chalcopyrite CuGaSe2 (I-42d): theory against experiment

Volume. Calculations give 20.97 Å³/atom with DFT (LDA), 21.45 Å³/atom with r2SCAN+D3(BJ), 22.22 Å³/atom with MS-B86bl, 21.49 Å³/atom with PBEsol+D3(BJ), 21.4 Å³/atom with revPBE+D3, 22.11 Å³/atom with PBE0, 21.77 Å³/atom with MACE-MPA-0+D3(BJ) (machine-learned potential), 21.53 Å³/atom with revPBE+D3(BJ), 22.7 Å³/atom with DFT-PBE, 22.34 Å³/atom with vdW-DF-C09, 22.16 Å³/atom with hybrid DFT (HSE06), 21.81 Å³/atom with DFT (r2SCAN), 21.53 Å³/atom with DFT-PBEsol and 21.51 Å³/atom with PBEsol+D3. Experiment gives 21.76 Å³/atom (293 K, diffraction).

Highest zone-center phonon (calculated without LO-TO splitting). Calculations give 217.4 cm⁻¹ with SevenNet-0 (machine-learned potential), 240.2 cm⁻¹ with MACE-MPA-0+D3(BJ) (machine-learned potential), 239 cm⁻¹ with PET-OMAD-S (machine-learned potential), 253.4 cm⁻¹ with PET-OMAD-S+D3(BJ) (machine-learned potential), 222.7 cm⁻¹ with MACE-MPA-0 (machine-learned potential), 234.8 cm⁻¹ with optB88-vdW, 229.9 cm⁻¹ with DFT-PBE, 252.4 cm⁻¹ with DFT (LDA), 243.3 cm⁻¹ with DFT-PBEsol, 199.2 cm⁻¹ with CHGNet 0.3.0+D3(BJ) (machine-learned potential), 258.3 cm⁻¹ with PBEsol+D3(BJ), 247.7 cm⁻¹ with hybrid DFT (HSE06), 245.1 cm⁻¹ with DFT (r2SCAN) and 250.1 cm⁻¹ with revPBE+D3(BJ). Measurements give 257 cm⁻¹ (polarised infrared reflectivity) and 273 cm⁻¹ (chalcopyrite, single crystal, E mode, Raman).

Cohesive energy. Calculations give 3.52 eV/atom with DFT (r2SCAN), 3.33 eV/atom with DFT-PBE, 3.7 eV/atom with r2SCAN+rVV10, 3.29 eV/atom with the RPA on formation and cohesion (on r2SCAN's orbitals) and 3.58 eV/atom with AFQMC on cohesion (with the RPA's size correction). Experiment gives 3.456 eV per atom (mass spectrometry).